Computed values

## BaAgP7 (space group P-1, triclinic)
r²SCAN results
volume: 27.7 Å³ per atom

## LiBeN (space group I4/mcm, tetragonal)
r²SCAN results
volume: 10.6 Å³ per atom
experimental value: LiBeN (P21/c): volume = 8.58 Å³/atom (diffraction)

## Hf2HgSe (space group P63/mmc)
r²SCAN results
density: 12.77 g/cm³
energy above competing phases: 117 meV/atom
cohesive energy: 4.54 eV/atom
states at Fermi level: 0.61 per eV per atom

## KN3 (space group C2/m)
r2SCAN+rVV10 results
net moment: 0.00 μB per atom

## Cu4TiS4 (space group I-42m)
r2SCANh results
calculated band gap: 2.24 eV

## Ba3CuMn2O9 (space group P63/mmc)
r²SCAN results
density: 6.40 g/cm³
energy above competing phases: 114 meV/atom
cohesive energy: 5.01 eV/atom
states at Fermi level: 0.52 per eV per atom

## ThMnSbN (space group P4/nmm, tetragonal), element: N
PET-OMat, harmonic (on a structure that the potential relaxed and DFT didn't) results
lowest optical phonon at Γ (negative if imaginary) by a learned potential: 69 cm⁻¹
highest phonon at Γ without the LO shift by a learned potential: 454 cm⁻¹
lowest phonon among the waves that double the cell (negative if imaginary) by a learned potential: 36 cm⁻¹
most imaginary phonon (negative, or 0 if there is none) by a learned potential: 0 cm⁻¹
top of the phonon spectrum by a learned potential: 573 cm⁻¹
mean phonon frequency by a learned potential: 203 cm⁻¹

## V2SiO4 (space group Fd-3m)
a test of r2SCAN+U's magnetic order (no splitting calculated) results
mean altermagnetic splitting in HSE06: 0.000 eV

## cobalt manganite (space group Fddd, orthorhombic)
r2SCAN+U results
remark: the magnetic order is undecided
largest atomic moment: 3.33 μB
magnetisation: 0.00 T
lead of parallel spins over the best other order: -57 meV per magnetic atom
experimental value: CoMn2O4 (spinel): saturation moment per atom = 0.014 μB (4 K)

## TaReO2(PO4)2 (space group P-1, triclinic)
r²SCAN results
volume: 12.4 Å³ per atom

## HfAg (space group P4/nmm, tetragonal)
r²SCAN results
shear modulus: 54 GPa
Young's modulus: 143 GPa

## Cr3Re2 (space group I4/mmm, tetragonal)
PBE results
net moment: 0.00 μB per atom

## Ti3Ni4 (space group R-3)
r²SCAN results
calculated band gap: 0.00 eV

## LuInF6 (space group Imma, orthorhombic)
r²SCAN results
density: 3.67 g/cm³
energy above competing phases: 64 meV/atom
cohesive energy: 5.03 eV/atom

## sodium tetrathiotantalate (space group P-421c, tetragonal)
PBE results
energy of formation: -1.14 eV per atom

## LaAuO3 (space group C2/m)
HSE06 results
calculated band gap: 3.49 eV

## TlCu(BF4)F2 (space group P21/m, monoclinic)
r²SCAN results
energy of formation: -2.46 eV per atom

## Ti3Ta2N6 (space group I-4m2, tetragonal)
PBEsol results
volume: 9.8 Å³ per atom

## Fe3Rh (space group Fm-3m, cubic), double counting: fixed, kelvin: 1200
PBEsol+DMFT at 1200 K with a fixed double counting results
magnetic ions' share of the states at the poorer edge of the gap by DMFT, taken as 0 if there is no gap or a wide band sets it: 0.0 %

## Mn2Co3 (space group I4/mmm, tetragonal)
r²SCAN results
net moment: 2.34 μB per atom

## NaTi2VSe4 (space group P-3m1, trigonal)
r2SCAN+rVV10 results
net moment: 0.00 μB per atom

## Sr2CdP2 (space group Cmc21, orthorhombic)
HSE06 results
calculated band gap: 1.61 eV

## Co2BeB2 (space group Immm, orthorhombic)
PBE results
volume: 7.6 Å³ per atom

## MoMnCo21B6 (space group F-43m, cubic)
r²SCAN results
net moment: 1.04 μB per atom